Calculated properties

- TiHg2 (P-3m1): optB86b-vdW volume 19.5 Å³ per atom
- B33 ZrNi (Cmcm): DFT-PBEsol density 7.71 g/cm³, energy above competing phases -46 meV/atom, states at Fermi level 0.64 per eV per atom
- monoclinic ZnP8Te (P2_1/m, monoclinic): r2SCAN+rVV10 density 3.31 g/cm³, energy above competing phases 45 meV/atom, cohesive energy 3.32 eV/atom
- tetragonal Ag2MgSiS4 (I-4, tetragonal): HSE06+D3 formation energy -0.77 eV per atom
- monoclinic AgP2 (P2_1/c, monoclinic), temperature: 300: derived from AMSET without the carriers' screening of phonons (r2SCAN's bands fitted to HSE06's, with spin-orbit coupling), and from the phonons' Boltzmann equation (r2SCAN) peak figure of merit with holes at 600 K for the lattice scaled from 300 K 1.61
- hexagonal Cs3KO (P6_3/mmc, hexagonal): DFT (r2SCAN) volume 55.8 Å³ per atom
- monoclinic BaSn3S4 (Pm, monoclinic), (001) surface: r2SCAN+rVV10 surface energy 0.56 J/m²
- V5W5Si6 (Cm): DFT (r2SCAN) density 10.18 g/cm³, energy above competing phases 41 meV/atom, cohesive energy 6.11 eV/atom, states at Fermi level 0.63 per eV per atom
- tetragonal CuSc6N4 (I4/mmm, tetragonal): DFT (r2SCAN) volume 13.4 Å³ per atom
- orthorhombic Nb3CuB3 (Cmcm, orthorhombic), (130) surface: DFT (r2SCAN) surface energy 3.03 J/m²
- wurtz-stannite Li2CdGeO4: hybrid DFT (HSE06) volume 11.7 Å³ per atom [observed: volume = 11.65 Å³/atom (diffraction)]
- triclinic AgGaGe2AsP3 (P1, triclinic): DFT (r2SCAN) density 4.78 g/cm³, energy above competing phases 44 meV/atom, cohesive energy 3.44 eV/atom
- cubic Zr5Zn3 (Im-3m, cubic): DFT (r2SCAN) bulk modulus 103 GPa
- wolframite-type MgMoO4: hybrid DFT (HSE06) calculated least direct gap 4.10 eV, calculated band gap with spin-orbit coupling 4.09 eV, density 4.70 g/cm³, energy above competing phases 40 meV/atom [observed: MgMoO4 (C2/m): optical gap = 4.97 eV (the energy at which the edge's Urbach tails converge, from 100 to 500 K, by optical absorption, on a single crystal), band gap = 4.97 eV (single crystal, optical absorption edge)]
- Cs4HgCdSn2 (P42/m): r2SCAN+rVV10 bulk modulus 12 GPa
- AuScS2 (R-3m): hybrid DFT (HSE06) calculated band gap 2.15 eV
- rhombohedral Ca2Sc3N4 (R-3m, rhombohedral): DFT-PBEsol bulk modulus 92 GPa
- trigonal Ca2PbS3 (P-3m1, trigonal): r2SCAN+rVV10 net magnetic moment 0.00 μB per atom
- Tl3MoNF5 (P1): r2SCAN+U bulk modulus 31 GPa
- orthorhombic CaWON2 (Pna2_1, orthorhombic): rev-vdW-DF2 formation energy -1.55 eV per atom
- orthorhombic Sc2SbS (Pnma, orthorhombic): DFT (r2SCAN) density 4.58 g/cm³, energy above competing phases -9 meV/atom, cohesive energy 5.02 eV/atom, states at Fermi level 0.36 per eV per atom
- Ni4MnO5 (I4/m): r2SCAN+U formation energy -1.37 eV per atom
- AgGa3 (Pm-3m): r2SCAN, from the Fermi surface mean plasma frequency 10.49 eV
- orthorhombic Cu4ZnFeGe2S8 (Amm2, orthorhombic): hybrid DFT (HSE06) calculated band gap 1.87 eV
- Y3ON (C2/m): DFT (r2SCAN) shear modulus 60 GPa, Young's modulus 152 GPa
- orthorhombic ScAlCTe (Pna2_1, orthorhombic): r2SCAN, for one domain at 0 K size of the longitudinal piezoelectric coefficient d along c 6.5 pC/N
- trigonal Be4GeTe5 (P3m1, trigonal): r2SCAN+rVV10 formation energy -0.35 eV per atom
- tetragonal Na8Li(CN2)3(N3)3 (P4/mmm, tetragonal): r2SCAN, of the electrons alone, at long wavelengths birefringence 0.009, refractive index 1.616
- orthorhombic Li2Ge2S5 (Imm2, orthorhombic): hybrid DFT (HSE06) calculated band gap 2.31 eV
- Li2Cd3SiTe3S3 (P1), (110) surface: DFT (r2SCAN) surface energy 0.32 J/m²
- rhombohedral CaAgBiTe3 (R3m, rhombohedral): r2SCAN+rVV10 net magnetic moment 0.00 μB per atom
- triclinic K2Mg3Te4 (P1, triclinic): r2SCAN+rVV10 largest longitudinal piezoelectric stress coefficient 0.10 C/m², largest longitudinal piezoelectric strain coefficient 4.2 pC/N, largest longitudinal piezoelectric voltage coefficient 58.1 mV m/N, largest piezoelectric shear coefficient 8.4 pC/N, hydrostatic piezoelectric coefficient 1.7 pC/N, largest coupling of a longitudinal thickness vibration 0.4 %